Calculated properties

| formula | symmetry | case | method | result | experiment |
|---|---|---|---|---|---|
| ZnCd₃O₄ | P-43m | uniaxial strain ε = +2.25% along [001] | HSE06 hybrid DFT | calculated energy gap 1.19 eV | unstrained ZnCd3O4 (alloy, Fm-3m): optical gap = 2.8 eV |
| KSn₂Br₅ | I4/mcm | - | r2SCAN meta-GGA | E_f -1.25 eV atom⁻¹ | - |
| perovskite Ti₃AlN | - | - | DFT (PBE) | volume 14.1 Å³/atom | - |
| InGa₅SbAs₅ | P3m1 | (0001) in-plane biaxial strain of -1% | DFT (PBEsol) | volume 24.2 Å³/atom | - |
| SnSi4C5 | R3m | +2.4% biaxial strain in the (10-10) plane | PBE+D3(BJ) | calculated energy gap 0.74 eV | - |
| ZnIn₂Te₄ (zinc indium telluride) | I-4 | (001) in-plane biaxial strain of +0.5% | DFT-LDA | a 6.070 angstrom; unit-cell edge length c 12.11 angstrom; crystal density 5.995 g/cm³; mean nearest-neighbour distance 2.673 angstrom; minimum first-shell coordination distance d_min of Zn 2.626 angstrom; longest Zn–neighbour distance in the first coordination sphere 2.626 angstrom | unstrained ZnIn2Te4 (defect chalcopyrite, I-4): a = 6.122, c = 12.24 Å (298 K), density = 5.83 g/cm³ |
| Zn₂SnGeO₆ | R3 | (0001) in-plane biaxial strain of +1.6% | DFT (PBEsol) | εzz (z normal to the (0001) plane) -1.409 % | - |
| Na3Ag3P2 | Pmmm | - | MACE-MPA-0 (machine-learned potential) | lowest zone-centre optic mode frequency (negative when imaginary) -67.50 cm-1 | - |